DFT results

formula & space group & case & theory & calculated band-gap energy [eV] & observed \\
\hline
AlGa$_2$N$_3$ & Cm & - & HSE06@PBE & 3.75 & AlGa2N3 (alloy, P63mc): band gap 4.09 eV (film, photoluminescence peak) \\
KLaHf$_2$O$_6$ & Amm2 & - & PBE+U & 3.52 & - \\
Mg$_3$Zn$_2$Se$_5$ & I4/mmm & at a pressure of 20 GPa & vdW-DF-cx & 0.47 & - \\
Sr$_2$HfZrO$_6$ & P4/mmm & - & DFT-PBE & 3.51 & - \\